Computed values

HfGe2BiO8 (space group I-4m2), (100) face, d_slab = 10.2 Å | HSE | electron work function: 7.21 eV
KMnF4 (space group P21/c), (010) surface, 3.8 Å film | HSE | largest single-site spin moment (m_max): 3.406 μB
U2Ni2Sn (space group P4/mbm) | r²SCAN+SOC | average DOS within approximately ±0.2 eV of the Fermi level: 1.228 states/eV per atom | largest single-site spin moment (m_max): 1.057 μB | largest single-atom μ_orb (magnitude): 0.554 μB
CoNiInSb (space group Pmma), neutral Co antisite on the Sb site (Co_{Sb}), 32-atom supercell | GGA-PBEsol | average DOS within approximately ±0.4 eV of the Fermi level: 0.773 states/eV per atom | spin polarisation in the vicinity of the Fermi level: -35.23 % | total magnetic moment per cell: 8.006 μB | largest single-site spin moment (m_max): 1.957 μB
MgCuP (space group P-62m), (10-10) face, d_slab = 5.4 Å | GGA-PBEsol (remark: doubtful) | average DOS within approximately ±0.2 eV of the Fermi level: 0.325 states/eV per atom
Y2SiS (space group I41/amd), (110) face, d_slab = 9.9 Å | HSE | electron work function: 3.77 eV
Sr3SSe2 (space group P-3m1), (11-20) surface, 10.8 Å film | HSE | computed lowest direct band-gap energy E_dir: 2.608 eV
AuCu3-type YbSn3, (111) face, d_slab = 5.3 Å | r²SCAN | mean nearest-neighbour distance: 3.226 Å | extent of the slab's atomic coordinates along the surface normal: 2.941 Å | shortest nearest-neighbor distance: 3.196 Å
In2GaAlSe6 (space group C2/c) | GGA-PBEsol | electron effective mass m*: 0.12 m_e
CrSnO2 (space group R-3m), substitutional F on the O site (F_{O}), substituted fraction x = 1/14 | r²SCAN (remark: doubtful) | average DOS within approximately ±0.4 eV of the Fermi level: 0.137 states/eV per atom
Ge3N4 (space group I41/amd), substitutional Co on the Ge site (Co_{Ge}) (4-fold site), substituted fraction x = 1/12 | vdW-DF2 (remark: doubtful: the moment doesn't fit the electron count, so bands are partly filled on this k-mesh) | total magnetic moment per cell: 1.157 μB | largest single-site spin moment (m_max): 1.164 μB
Zr2TiO6 (space group P42/mnm), (100) face, d_slab = 4.8 Å | r²SCAN | electron affinity (EA): 3.80 eV
Cr4ZnC2P (space group P-6m2), substitutional In on the Zn site (In_{Zn}), substituted fraction x = 1/4 | r²SCAN (remark: doubtful) | average DOS within approximately ±0.4 eV of the Fermi level: 0.639 states/eV per atom | spin polarisation in the vicinity of the Fermi level: 33.83 % | total magnetic moment per cell: 13.42 μB | largest single-site spin moment (m_max): 2.082 μB
Ag3VTe4 (space group Pmn21), substitutional Ta on the vanadium site (Ta_{V}), substituted fraction x = 1/4 | r²SCAN | a-axis lattice constant: 8.766 Å | cell parameter along the b axis: 7.648 Å | unit-cell parameter c: 7.424 Å | ⟨dNN⟩ (dopant site, 4-fold coordination): 2.623 Å | change in cell volume per atom: 1.153 %
ZrTa2N (space group P4/nmm), (100) face, d_slab = 6.6 Å | HSE (remark: doubtful: it includes the strain energy of another functional's geometry) | E_surf: 2.74 J/m²
Pd2Ge3 (space group Pnma) | r²SCAN-L | average DOS within approximately ±0.4 eV of the Fermi level: 0.258 states/eV per atom
SnTeS4 (space group Pmn21), freestanding sheet, 2 layers thick | DFT-LDA | ionisation energy: 5.96 eV
ZnSnSb2 (space group I-42d) | DFT-LDA | atomic volume: 30.1 Å3/atom
Li10N3Br (space group P-6m2), neutral Xe at an interstitial site (Xe_{i}), 28 atoms per supercell, pure elements as reference | r²SCAN | ΔEf: 3.79 eV
Pb6SnSe4Te3 (space group Cm) | GGA-PBEsol | a-axis lattice constant: 7.616 Å | cell parameter along the b axis: 4.403 Å | unit-cell parameter c: 25.30 Å
MnCoPtGa (space group F-43m) | PET-OMat-S (machine-learned potential) (remark: without LO-TO splitting) | highest optical phonon frequency at Γ: 232 cm-1
CaB4 (space group Pnma) | r²SCAN | formation energy per atom: -0.38 eV atom⁻¹
RhCu7 (space group Fm-3m), neutral C at an interstitial site (C_{i}), 32-atom supercell | SOGGA | average DOS within approximately ±0.4 eV of the Fermi level: 0.388 states/eV per atom
Al5As2Sb3 (space group R3m), (11-20) face, d_slab = 6.3 Å | HSE | computed lowest direct band-gap energy E_dir: 0.659 eV
orthorhombic MgSnN2 | HSE | computed lowest direct band-gap energy E_dir: 2.316 eV [observed: MgSnN2 (alloy, Fm-3m): band gap = 2.3 eV]
Nb3VGa2C2 (space group P3m1), substitutional Al on the Ga site (Al_{Ga}) (next to 6 Ga, 3 Nb and 3 V), substituted fraction x = 1/8 | r²SCAN | a-axis lattice constant: 3.086 Å | unit-cell parameter c: 13.41 Å | ⟨dNN⟩ (dopant site, 12-fold coordination): 2.934 Å | change in cell volume per atom: 0.121 %
YbB12 (space group Fm-3m), (001) face, d_slab = 7.5 Å | HSE (remark: doubtful) | electron work function: 4.97 eV [observed: YbB12 (phase not stated): work function = 4.2 eV (compact sample, effective value at 1900 K, thermionic emission)]
NbGe2 (space group P6422), neutral Nb antisite on the Ge site (Nb_{Ge}), 27-atom supercell | r²SCAN+D3(BJ)-ATM | average DOS within approximately ±0.4 eV of the Fermi level: 0.357 states/eV per atom
Pd3Ge4 (space group R-3m), substitutional Zn on the Pd site (Zn_{Pd}) (next to 7 Ge and 1 Pd), substituted fraction x = 1/12 | r²SCAN+rVV10 | average DOS within approximately ±0.4 eV of the Fermi level: 0.366 states/eV per atom
BaAu2SnSb (space group I-4m2), neutral Sb antisite on the Sn site (Sb_{Sn}), 25-atom supercell | r²SCAN | average DOS within approximately ±0.4 eV of the Fermi level: 0.387 states/eV per atom
CdHgSSe (space group Cm), substitutional Br on the S site (Br_{S}) (site 1 of 4), substituted fraction x = 1/8 | GGA-PBEsol | substitution energy: -0.02 eV
AlIn2Si3C3N3 (space group P31m) | RPA@r²SCAN | formation energy per atom: -0.42 eV atom⁻¹